tetragonal lead selenate (space group I4$_{1}$/a) | r2SCAN | net magnetic moment: 0.00 μB/atom
Ac2NiCoO6 (space group P4/mmm) | r2SCAN | net magnetic moment: 0.29 μB/atom
cubic SiNH (space group P2$_{1}$3) | r2SCAN | density: 2.58 g/cm³ | cohesive energy: 4.57 eV/atom
Fe$_{2}$AlB$_{2}$ MAB phase | r2SCAN | net magnetic moment: 0.60 μB/atom; vs experimental value: saturation moment per atom = 0.5 μB (orthorhombic AlFe2B2 type, powder, SQUID magnetometry)
orthorhombic Cd$_{2}$NiO$_{2}$(BO$_{3}$) (space group Pbam) | r2SCAN+U | largest atomic moment: 1.24 μB | magnetisation: 0.00 T | lead of parallel spins over the best other order: -5 meV per magnetic atom
hexagonal LuPtIn (space group P$\bar{6}$2m) | PBE | calculated band gap: 0.00 eV
monoclinic CaEuBeO$_{3}$ (space group C2/m) | r2SCAN (remark: the magnetic order is undecided) | largest atomic moment: 6.78 μB | magnetisation: 1.04 T | lead of parallel spins over the best other order: 1 meV per magnetic atom
cubic Fe$_{3}$Pb (space group Pm$\bar{3}$m) | r2SCAN | largest atomic moment: 2.88 μB | magnetisation: 1.60 T | size of the spin polarisation at Fermi level: 28 % | lead of parallel spins over the best other order: 152 meV per magnetic atom
BaSrO2 (space group P63/mmc) | DD-r2SCANH with spin-orbit coupling | calculated band gap: 5.36 eV
CsReBr4 (space group P4/mmm) | r2SCAN | net magnetic moment: 0.00 μB/atom
triclinic Co$_{5}$H (space group P$\bar{1}$) | r2SCAN | largest atomic moment: 1.80 μB | magnetisation: 1.82 T | size of the spin polarisation at Fermi level: 62 % | lead of parallel spins over the best other order: 129 meV per magnetic atom
monoclinic Lu$_{2}$O$_{2}$(SeO$_{3}$) (space group P2$_{1}$/c) | HSE06 | calculated least direct gap: 5.29 eV | density: 7.32 g/cm³ | energy above competing phases: 15 meV/atom